Calculated properties

A Vac_{La}× center (next to 2 Ge, 1 P and 3 Te) in La₆GeP₂Te₃ (space group P1̄) (periodic cell with 36 atoms) was studied in SG4 (remark: doubtful: the average over energy may be far from the value at the Fermi level itself, and can even change the other way), where its density of states within about 0.4 eV of the Fermi level equals 0.376 states/eV per atom.
The (10-10) surface of Ta3Nb3Pt2 (space group R32) (10.5 Å film) was studied in DFT-r2SCAN, where its density of states within about 0.2 eV of the Fermi level equals 0.952 states/eV per atom.
A Cd_{In} center (site 3 of 3) in ordered In₀.₅Al₀.₅P (space group Pm) (1-in-6 replacement) was studied in DFT-HSE06, where its computed widest gap near the Fermi level equals 1.946 eV and its computed gap between filled and empty levels equals 0.000 eV. Experiment gives In0.5Al0.5P (alloy, F-43m) a smallest direct gap of 2.69 eV (film, 5 K).
Within DFT-r2SCAN, a Vac_{N}× center in Zr₃CN (space group R3m) (relative to the pure elements, supercell of 35 atoms) is found to have a formation energy of 3.87 eV.
Within DFT-PBEsol, a (100) slab of Ti-Zn-Sn compound Ti₂ZnSn (space group I4/mmm) (8.0 Å thick film) is found to have a surface energy of 1.57 J/m².
molybdenum vanadium tin sulfide (Mo₂VSnS₈) (space group Imm2) was studied in r²SCAN+D3(BJ), where its density equals 4.517 g/cm³, its mean distance to the nearest neighbour equals 2.418 Å, its lattice constant a equals 3.270 Å, its lattice constant b equals 24.34 Å, its lattice constant c equals 5.708 Å and its mean distance from Mo to its 6 nearest neighbours equals 2.428 Å.
the Hf-Ti-Zr-In compound HfTiZr₈In₂ (space group C2/m) was studied in DFT-r2SCAN, where its density of states within about 0.4 eV of the Fermi level equals 1.133 states/eV per atom, its shear modulus (Hill average) equals 40.16 GPa, its Young's modulus (Hill average) equals 106.0 GPa, its energy of mixing from HfZr4In and TiZr4In in the Cmmm structure equals 2.276 meV/atom, its Poisson's ratio (Hill average) equals 0.320 and its longitudinal speed of sound in a polycrystal equals 4.533 km/s.
A two-dimensional crystal of VPtS₂Se₂ (space group C2/m) (2 ML) was studied in PBEsol+DMFT, where its largest lasting moment of a d shell in the paramagnet equals 0.811 μB, its largest instantaneous moment of a d shell equals 1.941 μB and its mass enhancement of the quasiparticles equals 1.681.
Within DFT-r2SCAN, the Pt-Ni-Cu compound Pt₂NiCu₃ (space group C2/m) is found to have a density of states within about 0.2 eV of the Fermi level of 0.555 states/eV per atom.
Ga₂ScAl₃N₄P₂ (space group Cm) was studied in DFT-r2SCAN (remark: doubtful), where its hole mass (harmonic mean over directions) equals 0.497 m_e.
Within SCAN, RbNaMgCdBi₂ (space group Pmm2) is found to have a volume of 33.6 Å³ per atom.
Within r²SCAN+D3(BJ), RuCl₂Br (space group Cc) is found to have a density of states within about 0.4 eV of the Fermi level of 0.637 states/eV per atom.
A Vac_{Te}× center (next to 3 Co and 2 Nb) in niobium cobalt telluride (NbCo₂Te₃) (space group P2₁/m) (periodic cell with 24 atoms) was studied in DFT (LDA), where its density of states within about 0.4 eV of the Fermi level equals 0.945 states/eV per atom, its spin polarisation near the Fermi level equals -35.32 %, its net spin moment of the cell equals 8.034 μB and its largest spin moment on one atom equals 1.224 μB.
Within AM05, a (110) slab of La-Zr-Pd compound LaZrPd₂ (space group P4/mmm) (9.5 Å thick film) (remark: doubtful: it includes the strain energy of another functional's geometry) is found to have a surface energy of 1.21 J/m².
A (101) slab of zirconium tantalum carbide (ZrTaC₂) (space group P4/nmm) (9.1 Å thick film) was studied in DFT-r2SCAN, where its computed band gap equals 0.00 eV.
Within rVV10, Br substituting for Te in CoTe (space group P4/nmm) (1 in 16) is found to have a substitution energy of 0.27 eV.
A Zn_{Ag} center in Ag₂GeSTe₂ (space group Cm) (1-in-12 replacement) was studied in DFT-r2SCAN, where its lattice constant a equals 7.301 Å, its lattice constant b equals 13.14 Å, its lattice constant c equals 6.922 Å, its mean distance from the doped site to its 4 nearest neighbours equals 2.586 Å and its change in volume per atom equals -1.241 %.
FeCo2Pt (space group P4/mmm) was studied in DFT-PBEsol, where its lattice constant a equals 3.633 Å and its lattice constant c equals 3.617 Å.
the Ti-Al-Co-Cu compound TiAl₃Co₂Cu₄ (space group Amm2) was studied in TM, where its net magnetic moment equals 0.11 μB per atom.
La substituting for Ca in CaCuO2 (space group P4/mmm) (1 in 8) was studied in PBEsol+DMFT, where its largest lasting moment of a d shell in the paramagnet equals 0.124 μB and its largest instantaneous moment of a d shell equals 0.715 μB.
Within HISS, a (100) slab of copper indium selenide (Cu₃InSe₄) (space group I4̄2m) (5.6 Å thick film) (remark: doubtful: it includes the strain energy of another functional's geometry) is found to have a surface energy of 0.63 J/m².
Within HISS, a (001) slab of Mg-Zn-Ga compound Mg₅ZnGa₆ (space group Immm) (19.0 Å thick film) (remark: doubtful: it includes the strain energy of another functional's geometry) is found to have a surface energy of 0.70 J/m².
Within DFT-HSE06, a (112̄0) slab of La-Ag-Pb compound LaAgPb (space group P6₃mc) (7.3 Å thick film) (remark: doubtful: it includes the strain energy of another functional's geometry) is found to have a surface energy of 0.99 J/m².
A Vac_{Nb}× center in Nb-Au-Al compound NbAuAl (space group I4mm) (relative to the pure elements, supercell of 27 atoms) was studied in DFT-r2SCAN, where its formation energy equals 1.57 eV.